DFT results

Crystal & Symmetry & System & experiment & Functional & Remark & Result \\
\hline
Sb2TeSe2 & R-3m, rhombohedral & - & - & HSE06 & - & calculated least direct gap 0.76 eV; calculated band gap with spin-orbit coupling 0.51 eV \\
Ca3YPt4 & I4/mmm, tetragonal & - & - & r2SCAN & - & bulk modulus 85 GPa \\
Mo12N8F & Cm & no spin & - & r2SCAN & - & density 9.17 g/cm³; cohesive energy 5.50 eV/atom; states at Fermi level 0.384 per eV per atom \\
BaBi2O4 & C2/c & (10-1) surface & - & r2SCAN & - & surface energy 0.2 J/m² \\
UMgPd6 & P4/mmm, tetragonal & - & - & r2SCAN & - & magnetic moment 0.0 μB per atom \\
Ge3Se4 & P2_12_12_1, orthorhombic & (100) slab & - & r²SCAN+rVV10 & - & surface energy 0.2 J/m² \\
SnVO4 & Cmmm & - & - & HSE06 & the magnetic order is undecided & magnetic moment 0.2 μB per atom \\
CdSiAsP & Cc, monoclinic & - & - & r²SCAN+rVV10 & - & formation energy -0.2 eV per atom \\
LaRh2Zn4 & P42/mnm & - & - & r2SCAN & - & bulk modulus 112 GPa \\
Ca3ZrSi2O9 & P2_1/c, monoclinic & - & volume = 13.05 Å³/atom (diffraction) & r2SCAN & - & volume 13 Å³ per atom \\
Zr10Ir3Pt3 & P-62m & (0001) surface & - & r2SCAN & on the ZrPt side of (0001), nearest to Zr & barrier to splitting adsorbed H2S in r2SCAN 0.13 eV; transition-state energy for splitting H2S in r2SCAN -0.734 eV \\
Zn2SiTe4 & I-42m, tetragonal & - & - & r²SCAN+rVV10 & - & magnetic moment 0.0 μB per atom \\